First-principles data

Task: estimate the PBE result for Hf3Zr2C2N3 in R3m (+1.6% biaxial strain in the (0001) plane).
Answer: density of states within about 0.2 eV of the Fermi level 0.245 states/eV per atom, energy relative to the unstrained cell 9.669 meV/atom and mean in-plane stress, positive in tension 7.887 GPa

Q: What does PBE give for TaCrP2 in P3m1?
A: The volume is 18 Å³ per atom.

Task: estimate the SevenNet-0 (machine-learned potential) result for HgCdSTe in R3m.
Answer: energy of formation -0.3 eV per atom

Q: What does PBE give for TaNbV3Mn in R3m?
A: The lattice constant a is 5.043 Å, the lattice constant c is 12.00 Å, the density is 9.081 g/cm³, the mean distance to the nearest neighbour is 2.610 Å, the shortest distance from Nb to its first shell of neighbours is 2.887 Å and the longest distance from Nb to its first shell of neighbours is 3.074 Å.

Q: What does PBEsol give for NbZr2GeO8 in Pmm2?
A: The density of states within about 0.4 eV of the Fermi level is 0.202 states/eV per atom.

Q: What does PET-OMat-S (machine-learned potential) give for TiSi (titanium monosilicide) in Cmmm (+1.5% strain applied along the [001] axis)?
A: The lowest optical phonon at the zone centre (negative if imaginary) is 140.0 cm⁻¹.

Q: What does PBEsol give for KInSn in F-43m?
A: The longitudinal speed of sound in a polycrystal is 3.144 km/s, the transverse speed of sound in a polycrystal is 1.782 km/s and the elastic Debye temperature is 184.6 K.

Task: estimate the HSE06@PBE result for a sheet of InSe.
Answer: electron affinity 4.0 eV

Q: What does PBEsol give for Cs2SnBr3I3 in Fmm2 (+4.5% shear deformation between [001] and [010])?
A: The energy relative to the unstrained cell is 1.706 meV/atom and the shear stress is 0.309 GPa.

Q: What does PBEsol give for Pr-123 (Ba2PrCu3O7)?
A: The density of states within about 0.4 eV of the Fermi level is 0.730 states/eV per atom, the spin polarisation near the Fermi level is 59.08 % and the largest spin moment on one atom is 1.251 μB.
In experiments on it, the ordered moment is 0.74 μB (for Pr, saturated moment, neutron diffraction).

Q: What does PBE give for HfSiC2 in P6_3mc?
A: The theoretical smallest direct gap is 1.059 eV.

Task: estimate the bond-order (force field) result for cinnabar-type cadmium telluride ((10-10) biaxial strain, ε = +1.5%).
Answer: volume 31 Å³ per atom
As measured, unstrained CdTe (F-43m) has a volume of 34.01 Å³/atom (diffraction).

Task: estimate the PBE result for Ca4Co4Si3 in C2/c.
Answer: energy of formation -0.3 eV per atom

Q: What does PBE give for PbSiCSn in P3m1?
A: The energy of formation is 0.7 eV per atom.

Task: estimate the PBE result for CuAl3 in R-3m.
Answer: density of states within about 0.2 eV of the Fermi level 0.412 states/eV per atom and mean Fermi velocity 9.195 10⁵ m/s

Task: estimate the rev-vdW-DF2 result for WMoSeTe3 in P3m1 (-1.6% biaxial strain in the (0001) plane).
Answer: energy relative to the unstrained cell 6.806 meV/atom and mean in-plane stress, positive in tension -2.831 GPa

Task: estimate the LDA result for ilmenite-type manganese metagermanate in R-3 (pressurized to 20 GPa).
Answer: net moment 0.0 μB per atom

Q: What does PBE+D3 give for SiS2 (silicon disulfide) in P6_3/mmc?
A: The density of states within about 0.2 eV of the Fermi level is 0.124 states/eV per atom and the energy relative to the Ibam structure is 535.4 meV/atom.

Task: estimate the HSE03 result for cubic perovskite CsCdF3 in Pm-3m.
Answer: theoretical band gap 5.1 eV

Task: estimate the SevenNet-l3i5 (machine-learned potential) result for ZnTiCTe in R3m.
Answer: shear modulus (Hill average) 15.34 GPa, Young's modulus (Hill average) 39.77 GPa, elastic constant C11 63.03 GPa, elastic constant C12 22.95 GPa, elastic constant C13 18.58 GPa and elastic constant C33 49.33 GPa

Q: What does TPSS give for CsCl-type lithium auride in Pm-3m?
A: The density of states within about 0.2 eV of the Fermi level is 0.240 states/eV per atom and the mean Fermi velocity is 11.28 10⁵ m/s.

Q: What does PBEsol give for ordered Hf0.5Ti0.5O2 in P-4m2?
A: The volume is 10 Å³ per atom.

Q: What does vdW-DF2 give for Ba2RuNbO6 in P4/mmm (-1.5% biaxial strain in the (110) plane)?
A: The net moment is 0.1 μB per atom.

Q: What does PBE give for GeC7 in P-43m ((001)-plane biaxial strain: +1%, cell clamped out of plane)?
A: The hole mass (harmonic mean over directions) is 0.347 m_e, the energy relative to the unstrained cell is 2.472 meV/atom and the mean in-plane stress, positive in tension is 7.816 GPa.